How well do first-principles methods describe Cs2Pb(NO3)2Cl2 (I41/amd)?

### Volume
| source | value | notes |
|---|---|---|
| measured | 20.52 Å³/atom | 298 K, diffraction |
| DFT-r2SCAN | 20.6 Å³/atom | calculated |